First-principles data

[DFT-LDA] CoSn2 (I4/mcm): V/N = 17.3 Å^3/atom [lab value: volume = 18.42 Å³/atom (diffraction)]
[r²SCAN+D3(BJ)] germanium disulphide-II: V/N = 23.2 Å^3/atom [lab value: volume = 22.88 Å³/atom (diffraction)]
[optPBE-vdW] CsMgAgO2 (Cmme): V/N = 19.9 Å^3/atom
[DFT (PBEsol)] AgCdKSe2 (P2/c): V/N = 28.0 Å^3/atom